## TlAgF5 [No. 71]
r2SCAN meta-GGA results
mean atomic volume: 17.2 Å3/atom

## CuGa2Se3S [P1]
r2SCAN meta-GGA results
mean atomic volume: 22.5 Å3/atom

## AmI3O9 [No. 14]
r2SCAN meta-GGA results
mean atomic volume: 15.4 Å3/atom
lab value: volume 15.39 Å³/atom (203 K, diffraction)

## PuGeF6 [No. 225]
r2SCAN meta-GGA results
mean atomic volume: 20.9 Å3/atom